Simulation summary

1. rocksalt HfN (space group #225): BEEF-vdW K_0 269 GPa [lab value: bulk modulus = 306 GPa (rock salt, from single-crystal elastic constants)]
2. B20 CrSi: PBE a-axis lattice constant 4.593 angstrom [lab value: a = 4.629 Å (cubic B20, X-ray diffraction)]
3. Cs1 Ho1 Te3 Zn1 (space group #63): PBEsol formation energy per atom -1.07 eV atom⁻¹
4. spinel FeCr2S4 (space group Fd-3m): revPBE+D3 (remark: D3 may have made this false) total magnetic moment per atom 0.29 μ_B/atom [lab value: saturation moment per atom = 0.2686 μB (normal spinel, single crystal, 4.2 K, SQUID magnetometry)]